Calculations on GeO6PbZr2 (space group P4/mmm) with GGA-PBEsol yield a formation energy per atom of -2.30 eV per atom.
With GGA-PBEsol, we obtain for MnNi3Al2 (space group P4/mmm) (-1.5% uniaxial strain along [100]) a unit-cell parameter c of 8.605 Å, a crystallographic density Dx of 6.724 g/cm³, a nearest-neighbor distance averaged over all atoms of 2.474 Å, a minimum first-shell distance around Al of 2.469 Å, a longest Al bond length in the first coordination shell of 2.486 Å and a mean lateral strain ε_lat of 0.633 %.
With r2SCAN meta-GGA, we obtain for Fe2Lu2O5 (space group Pbam) a magnetic moment per atom of 0.00 μB per atom.
Calculations on Mo2Se3Te (space group P3m1) (-2% biaxial strain in the (0001) plane) with PBE+D3(BJ) (remark: without LO-TO splitting) yield a highest optical phonon frequency at Γ of 348 1/cm.
Calculations on AlInN2 (space group P3m1) ([0001] axis strained uniaxially by +0.75%) with CHGNet 0.3.0+D3(BJ) (machine-learned potential) yield a mean atomic volume of 13.0 A^3/atom.
Calculations on a nanosheet of BiSbSe3 with DFT-LDA yield a computed band gap Eg of 0.60 eV.
Calculations on Cu6S5Se (space group Cm) (biaxial ε∥ = -0.8%, (010) plane) with PET-OMat-S (machine-learned potential) yield a ΔE vs. the undeformed cell of 0.843 meV per atom and an average in-plane stress (tensile positive) of -0.961 GPa.
With GGA-PBEsol, we obtain for delafossite CuInO2 (space group R-3m) a mean atomic volume of 13.6 A^3/atom. When it is measured, the volume is 13.60 Å³/atom (diffraction).
With SevenNet-0+D3(BJ) (machine-learned potential), we obtain for pilsenite (Bi4Te3) (space group R-3m) (-1.5% biaxial strain in the (0001) plane) a mean atomic volume of 33.6 A^3/atom. In experiments on unstrained Bi4Te3 (R-3m), the volume is 34.22 Å³/atom (diffraction).
With SevenNet-0 (machine-learned potential), we obtain for Cd3S5Se3Zn5 (space group Cm) (uniaxial strain ∥ [010]: +1.6%, transverse dimensions constant) a ΔE vs. the undeformed cell of 1.537 meV per atom and a longitudinal stress in uniaxial tension (+) or compression (−) of 1.287 GPa.
With GFN1-xTB (tight binding), we obtain for InGa3Al2P2As4 (space group P1) a mean atomic volume of 23.0 A^3/atom.
Calculations on 21R-CSi with WC yield an electron effective mass of 0.46 m₀. In the lab, CSi (phase not stated) shows an electron mass of 0.6 m_e.
Calculations on Fe4Co3Ni (space group Im-3m) with GGA-PBE yield a mean atomic volume of 11.5 A^3/atom.
Calculations on Ge6HfTa2 (space group C222) (biaxial ε∥ = -3%, (100) plane) with GGA-PBEsol yield an average DOS within approximately ±0.2 eV of the Fermi level of 0.248 states/eV per atom, a ΔE vs. the undeformed cell of 40.31 meV per atom and an average in-plane stress (tensile positive) of -13.85 GPa.
Calculations on CaMnF4 (space group I4/mcm) (+1.2% biaxial strain in the (001) plane) with GGA-PBE yield a magnetic moment per atom of 0.83 μB per atom.
With PET-OMAD-S (machine-learned potential), we obtain for SnSi4C5 (space group I-4m2) (-1.5% biaxial strain in the (100) plane) a ΔE vs. the undeformed cell of 7.834 meV per atom and an average in-plane stress (tensile positive) of -7.443 GPa.
With GGA-PBEsol, we obtain for O8ScTa2Y (space group P2) (biaxial ε∥ = -0.8%, (001) plane) a longest Ta bond length in the first coordination shell of 2.176 Å and a relative change in the (001) interplanar spacing of 0.541 %.
With PET-OMat-S (machine-learned potential), we obtain for Co7Fe8Ni (space group P4/mmm) (biaxial ε∥ = -3%, (001) plane) a ΔE vs. the undeformed cell of 6.561 meV per atom and an average in-plane stress (tensile positive) of -2.872 GPa.
With GGA-PBEsol, we obtain for Al2O6SrZr (space group I-42m) a crystallographic density Dx of 5.401 g/cm³, a nearest-neighbor distance averaged over all atoms of 1.978 Å, a unit cell dimension a of 5.193 Å and a unit-cell parameter c of 7.497 Å.
Calculations on CoCu2Al3 (space group Fmm2) (at 5 GPa) with GGA-PBEsol yield a mean atomic volume of 12.8 A^3/atom.
With CHGNet 0.3.0 (machine-learned potential), we obtain for V4GaS8 (space group F-43m) (-0.8% biaxial strain in the (110) plane) a ΔE vs. the undeformed cell of 0.487 meV per atom and an average in-plane stress (tensile positive) of -0.559 GPa.
With DFT-LDA, we obtain for O9PbSr3Ti2 (space group P-3m1) a mean atomic volume of 12.4 A^3/atom.
With GFN1-xTB (tight binding), we obtain for AlGaInP3 (space group P3m1) (initial structure: P3m1, variant 2) a mean atomic volume of 23.1 A^3/atom.
Calculations on Ga2S2Te (space group I4_1md) (biaxial ε∥ = +1.6%, (001) plane) with GGA-PBEsol (remark: doubtful) yield a hole conductivity effective mass (directional harmonic mean) of 0.520 m₀.